Simulation summary

We ran PBEsol on α-PbO2-type SnO₂ in No. 60 and found that its density is 6.992 g/cm³, its mean distance to the nearest neighbour is 2.041 Å, its lattice constant a is 4.743 Å, its lattice constant b is 5.751 Å, its lattice constant c is 5.248 Å and its mean distance from the Sn site to its 6 nearest neighbours is 2.074 Å. In the lab, it shows a = 4.714, b = 5.727, c = 5.214 Å (powder, X-ray diffraction, on the paper's own axes). In the lab, SnO2 (cassiterite, P42/mnm) shows a density of 6.99 g/cm³ (pure material).
We ran MACE-MPA-0 (machine-learned potential) on LuAlTa2O8 in P2 (remark: without LO-TO splitting) and found that its top optical phonon is 799 cm-1.
When a sheet of SnGeSb4Te8 (+1.6% uniaxial strain in its plane, at right angles to a shortest lattice vector) is calculated with PBEsol+D3(BJ)+SOC (remark: doubtful), the work function is 5.08 eV.
We ran PBEsol on Al₂In₄N₃Sb₃ in No. 156 and found that its density of states within about 0.4 eV of the Fermi level is 0.211 states/eV per atom.
When SnCdCa₂F₈ in No. 99 is calculated with optB88-vdW, the hole mass (harmonic mean over directions) is 4.872 m_e.
When Al₂YInN₄ in No. 6 is calculated with PET-OMat-S (machine-learned potential), the bulk modulus is 138 GPa.
We ran PBE on SnGeSi₄O₁₂ in No. 5 (-2% biaxial strain in the (001) plane) and found that its longest distance from Si to its first shell of neighbours is 1.642 Å and its strain normal to the (001) plane is 0.343 %.
When ordered Ge₁.₅Si₁.₅N₄ in No. 146 (+1% uniaxial strain along [0001]) is calculated with PBE (remark: doubtful), the hole mass (harmonic mean over directions) is 1.374 m_e.
We ran SevenNet-0+D3(BJ) (machine-learned potential) on Ba2ZrTiO6 in P4/mmm (-2.4% biaxial strain in the (110) plane) and found that its energy relative to the unstrained cell is 17.96 meV/atom and its mean in-plane stress, positive in tension is -8.960 GPa.
We ran PBE on TaAlO₄ in No. 115 and found that its calculated band gap is 3.00 eV.
When B₂NAs in No. 115 (-1.5% uniaxial strain along [001]) is calculated with SCAN (remark: doubtful: the gap is so narrow that the bands may be crossed or inverted), the calculated smallest direct gap is 0.061 eV.
We ran PBE on Ni₃RuGe₃Si in No. 6 (-2.4% biaxial strain in the (001) plane) and found that its density of states within about 0.2 eV of the Fermi level is 0.268 states/eV per atom, its energy relative to the unstrained cell is 13.06 meV/atom and its mean in-plane stress, positive in tension is -6.406 GPa.